Calculated properties

| Compound | Space group | System | lab value | Functional | Remark | Result |
|---|---|---|---|---|---|---|
| La4AlGa3 | Cm | - | - | r²SCAN | doubtful: the cell and its end members may not have kept one structure | mixing enthalpy with respect to Cmcm LaGa and Cmcm LaAl -1.473 meV/atom |
| Pb3Sn3SeS5 | Cm | +1.5% biaxial strain in the (100) plane | - | DFT-LDA | doubtful: the gap is so narrow that the bands may be crossed or inverted | calculated Eg^dir 0.390 eV |
| VW3CN3 | P-6m2 | - | - | HSE | - | electronic DOS in a window of about ±0.2 eV centered on the Fermi energy 0.345 states/eV per atom |
| Al2GeS | I-42d | biaxially strained by -1% in the (110) plane | - | SevenNet-l3i5 (machine-learned potential) | - | energy difference ΔE with respect to the unstrained lattice 1.307 meV/atom; mean in-plane normal stress in the tension-positive convention -0.919 GPa |
| cubic BaSnO3 | Pm-3m | - | - | r²SCAN | - | Γ-point frequency of the computational cell's topmost phonon branch 754.0 1/cm |
| K2GeH6 | Fm-3m | - | - | GGA-PBEsol | - | C44 12.76 GPa; νH 0.253; polycrystalline longitudinal sound velocity 3.944 km s⁻¹; polycrystalline transverse sound velocity 2.269 km s⁻¹; elastic Debye temperature θD 320.0 K |
| D022 TaAl3 | I4/mmm | +2% biaxial strain in the (001) plane, other dimensions held | - | HISS+SOC | - | min. optical phonon freq. at Γ (imag. as negative) 164.0 1/cm |
| Sn2PbSi | R3m | - | - | r²SCAN | - | enthalpy of formation 0.2 eV/atom |
| ordered CdS0.2Se0.4Te0.4 | R3m | - | - | r²SCAN | - | volume 24 Å³/atom |
| Na6OTe2 | P-3m1 | - | - | r2SCAN+D4 | - | enthalpy of formation -1.2 eV/atom |
| InVO4 | Cmcm | - | volume = 13.53 Å³/atom (diffraction) | SCAN+rVV10 | - | volume 13 Å³/atom |
| Ba2CdWO6 | I4/m | at 4 GPa | - | N12-SX | - | calculated bandgap energy 4.8 eV |
| HfZrTa2Ge2 | I4mm | -1% uniaxial strain along [110] | - | GGA-PBEsol | - | min. optical phonon freq. at Γ (imag. as negative) 99.66 1/cm |
| B4P3N | Imm2 | ε_biax = +3% in the (010) plane, all other strains zero | - | HSE | - | calculated Eg^dir 1.196 eV |
| L10 VPt | - | - | - | r2SCAN+SOC | - | energy per atom referenced to the Pmma structure -15.50 meV/atom |
| Li4ZrS4 | I-42m | - | - | PET-OMAD-S+D3(BJ) (machine-learned potential) | - | volume 20 Å³/atom |